Calculations on 2H delafossite copper(I) aluminate with GGA-PBEsol yield a softest optical mode frequency at q = 0 (negative if unstable) of 72.42 cm^-1, a mean electronic dielectric constant ε_∞ of 5.652, a long-wavelength refractive index n_∞ averaged over polarisation directions of 2.377 and a refractive index difference n_e − n_o of -0.347. In experiments on CuAlO2 (R-3m), the electronic permittivity is 3.6 (single crystal, along c, refractive index from interference fringes).
Calculations on 2H-aluminium nitride with MEAM (force field) yield a softest optical mode frequency at q = 0 (negative if unstable) of 195.4 cm^-1.
With GGA-PBEsol, we obtain for ordered Cs0.5Rb0.5Cl in P-3m1, trigonal (+1% biaxial strain in the (0001) plane) a softest optical mode frequency at q = 0 (negative if unstable) of 45.13 cm^-1 and a mean electronic dielectric constant ε_∞ of 2.451.
Calculations on ordered Ge0.75Sn0.25 in P-4m2, tetragonal with SevenNet-0 (machine-learned potential) yield a softest optical mode frequency at q = 0 (negative if unstable) of 39.60 cm^-1.
Calculations on Li2PbNAs in P4/mmm, tetragonal (-1% biaxial strain in the (001) plane) with optB88-vdW yield a softest optical mode frequency at q = 0 (negative if unstable) of -63.21 cm^-1.
Calculations on wurtzite gallium(III) phosphide in P63mc, hexagonal with GFN1-xTB (tight binding) yield a softest optical mode frequency at q = 0 (negative if unstable) of 71.41 cm^-1.
Calculations on ordered Sc0.8Al0.2N in I4/mmm, tetragonal with r2SCAN meta-GGA yield a softest optical mode frequency at q = 0 (negative if unstable) of -113.2 cm^-1.
Calculations on YLuO3 in P3m1, trigonal (+2.4% biaxial strain in the (0001) plane) with GGA-PBE yield a softest optical mode frequency at q = 0 (negative if unstable) of 115.2 cm^-1, a mean electronic dielectric constant ε_∞ of 4.388, a long-wavelength refractive index n_∞ averaged over polarisation directions of 2.095 and a refractive index difference n_e − n_o of -0.021.